Computed values

SnVS2Se2 (Pm)
functional: r2SCAN
near-Fermi-level density of states (DOS, window half-width ≈ 0.2 eV): 0.391 states/eV per atom
spin polarization near E_F: 69.97 %
largest single-site spin moment (m_max): 1.326 μ_B

alpha-cristobalite silica (P4_12_12)
functional: HSE06
calculated direct gap E_g,dir: 7.398 eV
experimental value: SiO2 (P42/mnm): optical gap 8.75 eV (single crystal, 290 K, optical absorption threshold)

NiAuIn4 (P4/mmm), neutral In-on-Au antisite, 24-atom cell, from the pure elements
functional: optPBE-vdW
E_f: 1.06 eV

monoclinic germanium dioxide, (001)-oriented surface, film 9.6 angstroms in thickness
functional: MS-B86bl
remark: doubtful: it includes the strain energy of another functional's geometry
surface formation energy: 0.87 J/m²

YAgS2 (C2), (100) surface, 16.6 Å film
functional: HSE06
calculated direct gap E_g,dir: 2.569 eV

Cu2Pt3Ni3Fe4 (I4/mmm)
functional: PBEsol
volume per atom: 12.1 A^3/atom

CrTaP (P-62m)
functional: rMS-RPBEl
formation energy from the elements: -0.62 eV atom⁻¹

Ba3O2 (I41md), (110) surface, 5.5 Å film
functional: r2SCAN
workfunction: 2.31 eV

ordered ZnS0.4Se0.2Te0.4 (Cm), Cl_S center (site 1 of 2), 1/6 substitution
functional: PET-MAD-S 1.6+D3(BJ) (machine-learned potential)
substitution energy E_sub: 0.70 eV

Al6Ni2AuPt3Zr4Hf2 (Cm)
functional: r2SCAN+rVV10
remark: doubtful: the cell and its end members may not have kept one structure
ΔH_mix relative to HfZr2Pt2NiAl3 (Amm2) and HfZr2Au2NiAl3 (Amm2): 4.536 meV/atom

Nb6Mg3O11 (P-3m1), Se_Mg center (6-fold site), 1/6 substitution
functional: r2SCAN
cell parameter a: 6.039 Å
length of lattice vector c: 7.725 Å
average distance from the dopant site to its 6 nearest neighbors: 2.534 Å
relative change in volume per atom: 3.189 %

Bi3Ga3Y10 (P-62m), Lu_Y center (next to 3 Bi, 2 Ga and 10 Y), 1/20 substitution
functional: r2SCAN
cell parameter a: 8.823 Å
length of lattice vector c: 6.579 Å
average distance from the dopant site to its 15 nearest neighbors: 3.642 Å
relative change in volume per atom: -0.418 %